Simulation summary

When InSe (layered, R3m) is measured, the electron affinity is 4.45 eV (few layers). Within r2SCAN+D3(BJ), a sheet of γ-InSe (space group R3m) (2 layers) is found to have an electron affinity of 4.48 eV.

Within DFT (PBEsol), the (100) facet of TiSe (space group Pnma, no. 62) (9.6 Å film) (remark: doubtful: the cells may differ in a second way, such as a distortion that only some of them made, so their differences needn't come from the stated change) is found to have a surface energy of 1.40 J/m².

Within PBE+D3(BJ), a sheet of In5GaTe2Se4 (space group Cm) (1 layer) is found to have an electron effective mass of 0.17 electron masses.

Neutral zirconium on the indium site in Zr$_2$InC MAX phase (32-atom cell, from the pure elements) was studied in r2SCAN meta-GGA, where its formation energy equals 1.57 eV.